TiWAl₆ in C2/m, under uniaxial strain of +1.5% in the [010] direction by DFT (PBEsol) -> mean atomic volume 15.2 Å^3/atom
ZrW₅N₆ in P3̄1m, under uniaxial strain of -1% in the [11̄00] direction by DFT (PBE) -> mean atomic volume 10.5 Å^3/atom
ordered In₀.₅Al₁.₅O₃ in R3 by SevenNet-0 (machine-learned potential) -> mean atomic volume 9.7 Å^3/atom
wurtzite MgTe in P63mc, at 4 GPa by rSCAN -> mean atomic volume 30.9 Å^3/atom [measured: MgTe (P63mc) at ambient pressure: volume 32.42 Å³/atom (diffraction)]
ζ-Nb₂O₅, under uniaxial strain of +1% in the [010] direction by DFT (PBE) -> mean atomic volume 12.5 Å^3/atom [measured: unstrained Nb2O5 (C2/c): volume 11.91 Å³/atom (diffraction)]
BaAl₂HfO₆ in R32 by DFT (PBEsol) -> mean atomic volume 10.8 Å^3/atom
MgY2GeS6 in P-6m2, at 8 GPa by DFT (PBE) -> mean atomic volume 21.3 Å^3/atom
TiWSi₄ in Amm2, under uniaxial strain of -2% in the [100] direction by DFT (PBEsol) -> mean atomic volume 13.7 Å^3/atom
SiGe7 in Cm, +1% biaxial strain in the (010) plane by DFT (PBE) -> mean atomic volume 23.8 Å^3/atom
ordered Ge₀.₇₅Si₀.₂₅ in P6̄m2 by PET-OMAD-S (machine-learned potential) -> mean atomic volume 22.0 Å^3/atom
AgBiTa₄O₁₂ in P1̄ by DFT (PBE) -> mean atomic volume 17.2 Å^3/atom
SrPbTi2O6 in I-42m, +1% biaxial strain in the (001) plane by DFT (PBEsol) -> mean atomic volume 12.1 Å^3/atom
PtAg in P6₃/mmc by DFT (PBEsol) -> mean atomic volume 15.6 Å^3/atom
MgZn3O4 in P3m1 by BLYP -> mean atomic volume 12.7 Å^3/atom
B2 RuAl in Pm-3m by DFT (PBE) -> mean atomic volume 13.5 Å^3/atom [measured: volume 13.39 Å³/atom (diffraction)]
WMoS6 in P4/mmm by DFT (PBEsol) -> mean atomic volume 24.9 Å^3/atom
NaNiVO₄ in Cmcm by DFT (PBEsol) -> mean atomic volume 11.3 Å^3/atom
CuIn₄ in I4/mmm, under uniaxial strain of -1.5% in the [100] direction by DFT (PBE) -> mean atomic volume 23.6 Å^3/atom
CaBrCl in P2/m by PBE+D3(BJ) -> mean atomic volume 29.7 Å^3/atom
TiTaW₂Mo₄ in R3̄m, under biaxial strain of +0.5% in the (0001) plane by SevenNet-0 (machine-learned potential) -> mean atomic volume 16.3 Å^3/atom
ZrPtS₄ in C2/m, under biaxial strain of -1.5% in the (100) plane by PBE+D3(BJ) -> mean atomic volume 19.7 Å^3/atom
AuCu₃O₈ in Amm2, 2 GPa by PBE+D3(BJ) -> mean atomic volume 10.5 Å^3/atom
SnCdO₂ in P4mm by PBE+D3(BJ) -> mean atomic volume 16.8 Å^3/atom
2H-WSe2 in P63/mmc by rVV10 -> mean atomic volume 21.4 Å^3/atom [measured: volume 20.15 Å³/atom (diffraction)]
Zn₃Ge₃P₄F₄ in Imm2, 6 GPa by DFT (PBE) -> mean atomic volume 15.6 Å^3/atom
Co3NiCu3Zn in P-6m2, at 8 GPa by DFT (LDA) -> mean atomic volume 10.4 Å^3/atom
Y in R3̄m, 6 GPa by DFT (PBE) -> mean atomic volume 29.0 Å^3/atom [measured: Y (P63/mmc) at ambient pressure: volume 33.79 Å³/atom (diffraction)]
HfZr₅N₆ in C2/m, under uniaxial strain of +1% in the [001] direction by PET-MAD-S 1.6 (machine-learned potential) -> mean atomic volume 12.1 Å^3/atom
In₃AlAs₃Bi in Amm2 by DFT (PBEsol) -> mean atomic volume 29.0 Å^3/atom
ordered Hf₀.₅Ti₀.₅O₂ in I4̄m2 by PET-OMAD-S+D3(BJ) (machine-learned potential) -> mean atomic volume 12.4 Å^3/atom
Sc2InAlN4 in Pmmm by DFT (PBEsol) -> mean atomic volume 10.9 Å^3/atom
TaVO5 in P21/m by PET-OMat-S (machine-learned potential) -> mean atomic volume 13.3 Å^3/atom [measured: TaVO5 (Pnma): volume 16.19 Å³/atom (diffraction)]